First-principles data

Ca2MoO5 in #1
functional: HSE06 hybrid DFT
net magnetic moment μ: 0.00 μB/atom

Li2CaGeO4 in #121
functional: HSE06+D3
theoretical min. direct gap: 6.48 eV
theoretical SOC-corrected band gap: 6.41 eV
mass density: 3.81 g/cc
decomposition energy (negative if stable): -21 meV/atom

D03 Fe3Co
functional: r2SCAN meta-GGA
formation energy per atom: -0.12 eV atom⁻¹

Ag8BiCd16Ga7S32 in Cm
functional: r2SCANh
theoretical SOC-corrected band gap: 1.86 eV
mass density: 4.78 g/cc
decomposition energy (negative if stable): 15 meV/atom

LaBO3 in Pnma
functional: r2SCAN+rVV10
bulk modulus: 117 GPa

HfTi5N4 in C2/m
functional: r2SCAN meta-GGA
modulus of rigidity: 125 GPa
Young's modulus: 313 GPa

alpha-GaGeTe
functional: r2SCAN+D4
mean atomic volume: 28.2 Å³ per atom

MnAs2O6 in #162
functional: r2SCAN+U
formation energy per atom: -1.64 eV atom⁻¹

Ca2Zr3O8 in #12
functional: G0W0@r2SCAN (with r2SCAN's spin-orbit coupling added)
smallest direct bandgap in single-shot GW (G₀W₀) with spin–orbit effects: 6.25 eV
theoretical ΔEg (direct minus fundamental, SOC-corrected G0W0): 0.10 eV

1T-CrTe2 in P-3m1, orbitals: Cr Te
functional: r2SCAN+rVV10
depth of the highest occupied state below the vacuum level in an isolated layer: 5.54 eV
vacuum level difference across the freestanding monolayer: 0.00 eV
theoretical band gap shift of the free-standing single layer relative to the bulk: 0.00 eV
net magnetic moment per unit area of a freestanding monolayer: 21.4 μB per nm²
E_exf: 27.5 meV/Å^2

FeSi17N24 in #6
functional: r2SCAN meta-GGA
modulus of rigidity: 111 GPa
Young's modulus: 290 GPa

Si4SeS3 in #2
functional: r2SCAN+D4
formation energy per atom: -0.09 eV atom⁻¹

SrEu2Zn in Cmcm
functional: r2SCAN+rVV10
bulk modulus: 20 GPa

BaHf(BO3)2 in #167
functional: r2SCAN+rVV10
modulus of rigidity: 37 GPa
Young's modulus: 100 GPa

La2Ni4ZnSi3 in #115
functional: r2SCAN meta-GGA
mass density: 6.75 g/cc
decomposition energy (negative if stable): 6 meV/atom
atomization energy per atom: 4.88 eV atom⁻¹
density of states at the Fermi level: 0.55 per eV per atom

Hf5ZrN6 in #12
functional: r2SCAN meta-GGA
mass density: 12.68 g/cc
decomposition energy (negative if stable): 40 meV/atom
atomization energy per atom: 7.46 eV atom⁻¹
density of states at the Fermi level: 0.29 per eV per atom

Ba2Si3O8 in #4
functional: r2SCAN meta-GGA
ε_STH − ε_VBM: 2.63 eV
self-trapping energy for holes: 1.182 eV

(0001)-oriented AlAsO3 surface in #148
functional: r2SCAN+rVV10
electron affinity χ from a semilocal functional: 1.83 eV
ionization potential (semilocal DFT): 6.06 eV

W5Si3 in I4/mcm, (101) surface
functional: the study of adsorption in HSE06 (starting from r2SCAN's structures)
E_ads(O) from HSE06: -1.221 eV

Ag5BiO4 in #14
functional: HSE06 hybrid DFT
mean atomic volume: 17.1 Å³ per atom
lab value: volume 16.38 Å³/atom (diffraction)

Zn8Ga15WO32 in #166
functional: r2SCANh
mass density: 6.49 g/cc
decomposition energy (negative if stable): 37 meV/atom

CaRh6GeSb3 in #187
functional: r2SCAN meta-GGA
net magnetic moment μ: 0.00 μB/atom

(111)-oriented K2PbO3 surface in #36
functional: r2SCAN+rVV10
surface energy γ: 0.67 J m⁻²

Pd5Pt3 in #166
functional: r2SCAN meta-GGA
mass density: 15.41 g/cc
decomposition energy (negative if stable): -2 meV/atom
atomization energy per atom: 4.73 eV atom⁻¹
density of states at the Fermi level: 1.69 per eV per atom